First-principles data

We ran DFT (PBE) on CdZnTe2 (P3m1) and found that its softest optical mode frequency at q = 0 (negative if unstable) is 33.83 cm^-1.
We ran PET-OMat-S (machine-learned potential) on CrSb2 (Fdd2) (+1.5% biaxial strain in the (010) plane) and found that its average volume per atom is 24.3 Å^3/atom. Measurements on unstrained CrSb2 (Pnnm) find a volume of 22.59 Å³/atom (diffraction).
We ran MACE-MPA-0 (machine-learned potential) on PdCuSn8 (C222) (-1.2% uniaxial strain along [100]) and found that its E_strained − E_unstrained is 0.509 meV atom⁻¹ and its uniaxial normal stress (compression negative) is -0.554 GPa.
We ran DFT (r2SCAN) on Ta3W3C5 (Cm) (on the lattice of Hf3W3C5) and found that its mean nearest-neighbor separation is 2.144 Å and its average distance from the Ta site to its 5 nearest neighbors is 2.228 Å.
When Mg4Se3S (Pm-3m) is calculated with rev-vdW-DF2, the average volume per atom is 19.7 Å^3/atom.
When BaSrSi4 (I-4m2) (+1.5% biaxial strain in the (001) plane) is calculated with DFT (PBEsol), the average volume per atom is 24.0 Å^3/atom.
When Ni8GeSi7 (Pm) (-1.5% biaxial strain in the (100) plane) is calculated with DFT (r2SCAN), the a-axis lattice constant is 5.244 Å, the unit cell dimension b is 3.278 Å, the unit cell dimension c is 11.05 Å, the density ρ is 6.460 g/cm³, the mean nearest-neighbor separation is 2.268 Å and the min. Ni–1NN distance is 2.256 Å.
When Ca6SiGeO2 (Imm2) (+0.8% uniaxial strain along [100]) is calculated with MACE-MPA-0 (machine-learned potential), the E_strained − E_unstrained is 0.431 meV atom⁻¹ and the uniaxial normal stress (compression negative) is 0.792 GPa.
We ran DFT (PBEsol) on MgSiN2 (R3m) (+3% biaxial strain in the (0001) plane) and found that its calculated energy band gap is 1.16 eV. In experiments on unstrained MgSiN2 (Pna21), the band gap is 5.6 eV (X-ray emission and absorption).
We ran HSE06@PBE on Cd2Sb2O7 (Fd-3m) (-3% biaxial strain in the (001) plane, other dimensions held) and found that its calculated energy band gap is 2.30 eV.
We ran HSE06@PBE on Cd2HgZnS4 (P3m1) (-3% uniaxial strain along [11-20], other dimensions held) and found that its calculated energy band gap is 1.60 eV.
When BiSbSTe2 (R3m) is calculated with PBE+D3(BJ), the density ρ is 6.971 g/cm³, the mean nearest-neighbor separation is 2.927 Å, the a-axis lattice constant is 4.197 Å, the unit cell dimension c is 28.95 Å and the average distance from the Bi site to its 6 nearest neighbors is 3.151 Å.